DFT results

Formula; Symmetry; Theory; Formation enthalpy [eV/atom]; experimental value
tetragonal Cs₂Al₇Sb₅; P4̄m2; hybrid DFT (HSE06); -0.21; -
Ta3W2B12; R-3m; DFT (r2SCAN); -0.50; -
half-Heusler TiNiSn; -; DFT (r2SCAN); -0.58; -
MgBeS2; I-42d; DFT (r2SCAN); -1.39; -
Cs2Cu2W3O12; P212121; r2SCAN+U; -1.92; -
cubic Ag₃Sn; Fm3̄m; DFT (PBEsol); -0.01; Ag3Sn (Pmmn): formation enthalpy -16.8 kJ/mol, or -0.0435 eV/atom (298 K)
NiBe2Al4; Cmcm; DFT (r2SCAN); -0.15; -
C54 TiSi₂; -; DFT (r2SCAN); -0.52; formation enthalpy -170 kJ/mol (give or take 0.029, by high-temperature calorimetry)
cubic HfIrSn; F4̄3m; DFT (r2SCAN); -0.79; -
monoclinic CsGe₈H; P2₁/m; DFT (r2SCAN); -0.05; -
monoclinic Pd₃SnO₈; C2/m; DFT (r2SCAN); -0.74; -
Ag2MgSiS4; Pmn21; DFT (r2SCAN); -0.78; -